As measured, HgSe (F-43m) has a volume of 27.98 Å³/atom (diffraction). PBEsol predicts that zincblende mercury selenide [F-43m] has a volume of 29.0 Å³/atom.